DFT results

rev-vdW-DF2 gives Pt3ZrSe6Te2 (No. 156) a volume per atom of 23 Å3/atom.
BEEF-vdW predicts that AuHSe (P-1) has a volume per atom of 23 Å3/atom.
r2SCAN gives GaIn2Zr3 (No. 123) (-1.5% uniaxial strain along [100]) a volume per atom of 21 Å3/atom.
rVV10 predicts that C6H5BrN2 (No. 2) has a volume per atom of 12 Å3/atom.
rVV10 predicts that C5H5Cl3Zr (No. 11) (at 1.5 GPa) has a volume per atom of 13 Å3/atom.
MACE-MPA-0 (machine-learned potential) predicts that Pt2VTa5 (No. 115) has a volume per atom of 17 Å3/atom.
PBEsol gives Li2HSbS4 (No. 1) a volume per atom of 20 Å3/atom.
HISS gives MoCoGaC (P63mc) a volume per atom of 11 Å3/atom.
PBEsol predicts that GaCrZrC (No. 156) has a volume per atom of 14 Å3/atom.
MACE-MPA-0 (machine-learned potential) predicts that MgB2GeO6 (No. 148) has a volume per atom of 9 Å3/atom.
EAM (force field) gives Pt2PdTa3 (No. 123) (remark: doubtful: it relaxed to a cell whose proportions differ from the given one's by over 8%) a volume per atom of 17 Å3/atom.
PET-OMAD-S (machine-learned potential) predicts that TaTi3C2N2 (No. 166) (+1.5% biaxial strain in the (10-10) plane) has a volume per atom of 10 Å3/atom.
PET-OMat-S (machine-learned potential) gives ordered GaP0.8Sb0.2 (No. 160) a volume per atom of 23 Å3/atom.
PET-OMat-S (machine-learned potential) gives AlB3N4 (No. 38) a volume per atom of 7 Å3/atom.
PET-OMAD-S (machine-learned potential) predicts that AlGa6AsSb6 (No. 160) (+2% biaxial strain in the (0001) plane) has a volume per atom of 29 Å3/atom.
r2SCAN predicts that Mo3W2Ta3 (No. 47) (+1% biaxial strain in the (001) plane) has a volume per atom of 17 Å3/atom.
PBEsol gives InAl5P2As4 (P3m1) a volume per atom of 23 Å3/atom.
r2SCAN gives Nb4Ti (No. 12) (-1.6% uniaxial strain along [100]) a volume per atom of 18 Å3/atom.
PET-OMAD-S (machine-learned potential) gives MgAu2SnS4 (I-42m) a volume per atom of 23 Å3/atom.
r2SCAN gives Ta5Ge2C3 (No. 166) a volume per atom of 14 Å3/atom.
HSE06 gives CrLiKO4 (No. 82) a volume per atom of 18 Å3/atom. As measured, CrLiKO4 (Pna21) has a volume of 15.01 Å³/atom (diffraction).
HSE06 predicts that Fe7Mn (No. 225) has a volume per atom of 13 Å3/atom.
r2SCAN predicts that Co7Cu (Fm-3m) has a volume per atom of 11 Å3/atom.
PBEsol predicts that AlIn5P5Sb (No. 156) has a volume per atom of 26 Å3/atom.
r2SCAN+D3(BJ) predicts that GeAsSe (No. 52) (+4.5% uniaxial strain along [100]) has a volume per atom of 26 Å3/atom. In the lab, unstrained GeAsSe (Pnna) shows a volume of 24.94 Å³/atom (diffraction).
TPSS gives Pd3Ti3GeSi2 (No. 44) a volume per atom of 17 Å3/atom.
r2SCAN+D3(BJ) gives C28H14O6 (No. 14) (at 4 GPa) a volume per atom of 8 Å3/atom. In experiments on C28H14O6 (P21/c) at ambient pressure, the volume is 10.24 Å³/atom (diffraction).
GFN1-xTB (tight binding) predicts that NbZrSe4 (No. 10) (+3% uniaxial strain along [001]) (remark: doubtful: it relaxed to a cell whose proportions differ from the given one's by over 8%) has a volume per atom of 21 Å3/atom.
PET-MAD-S 1.6 (machine-learned potential) predicts that SrCu2O3 (Pmmn) (at 10 GPa) has a volume per atom of 12 Å3/atom.
r2SCAN gives Zn2CdMgO4 (No. 25) a volume per atom of 13 Å3/atom.
SevenNet-0 (machine-learned potential) gives Al2Ru2Ce2C (No. 12) a volume per atom of 19 Å3/atom.
r2SCAN predicts that Sn8IrPdLa4 (No. 8) has a volume per atom of 27 Å3/atom.